Simulation summary

YGe2 [Cmcm]
functional: r²SCAN
bulk modulus K: 79 GPa

C6N16 (triazidoheptazine) [P6_3/m], (11-21) surface plane
functional: r2SCAN+rVV10
E_surf: 0.18 J/m2

GdLiTe2 [R-3m]
functional: HSE
theoretical smallest direct gap: 2.48 eV
theoretical SOC-corrected band gap: 1.07 eV

Ti2Sc2N3 [C2/m]
functional: r²SCAN
maximum local magnetic moment: 0.32 μ_B
magnetic polarization J: 0.16 T
Fermi-level spin polarization magnitude: 30 %
magnetic energy difference ΔE = E_other − E_FM (lowest-energy other order): 12 meV per magnetic atom

La4GaI5 [C2/m]
functional: r2SCAN+rVV10
rigidity modulus: 14 GPa
Young's modulus: 34 GPa

Magnéli phase V5O9 [P-1]
functional: r2SCAN+U+rVV10
cell volume per atom: 10.1 Å³ per atom
experimental value: volume 9.99 Å³/atom (diffraction)

Nb4Zr3Ba2O18 [P2_1/c]
functional: r²SCAN
formation energy per atom: -3.29 eV per atom

ordered Ge0.125Si0.875 [P-43m], carbon interstitial
functional: r²SCAN
E_bind (single C interstitial): -3.37 eV
ΔV_rel(C_i): 9.2 Å3
M_tot(host cell + one C atom) − M_tot(host cell): 0.00 μ_B

MnPt2Si(100) surface [Pnma]
functional: r²SCAN
E_surf: 1.38 J/m2

alpha-PbSnF4 [P4/nmm]
functional: G0W0@r2SCAN (with r2SCAN's spin-orbit coupling added)
theoretical direct QP gap (G₀W₀+SOC): 5.39 eV
theoretical energy of the minimum direct gap above E_g in G₀W₀ with SO coupling: 0.04 eV

Na2CaSnS4 [I-4]
functional: r²SCAN
density: 2.41 g/cm^3
E_hull (compound itself excluded from the hull): 113 meV/atom
E_coh: 3.68 eV per atom

Nb2S [C2/m]
functional: r2SCAN+rVV10
cell volume per atom: 17.5 Å³ per atom

WMnN2 [Pbcm]
functional: r²SCAN
energy lowering from the most stable collinear to a non-collinear spin structure: 0.0 meV per magnetic atom
stabilisation energy of non-collinear magnetic order at fixed crystal structure: 0.0 meV per magnetic atom
E(lowest coplanar or collinear) − E(noncoplanar): 0.0 meV per magnetic atom
energy lowering from the trial's own spin structure to the most stable one found, whether collinear or non-collinear: 0.0 meV per magnetic atom
m_net per magnetic atom (spins free to rotate): 0.00 μ_B
net magnetization after relaxing the spin orientations: 0.00 T

Sn2SrO3 [Pcca]
functional: a fit to the RPA's screening (on r2SCAN's bands)
inverse screening length: 1.18 Å⁻¹

ZrTiSb [I4/mmm]
functional: r²SCAN
formation energy per atom: -0.73 eV per atom

AuCd-type PtNb(011) surface
functional: r²SCAN
E_surf: 2.32 J/m2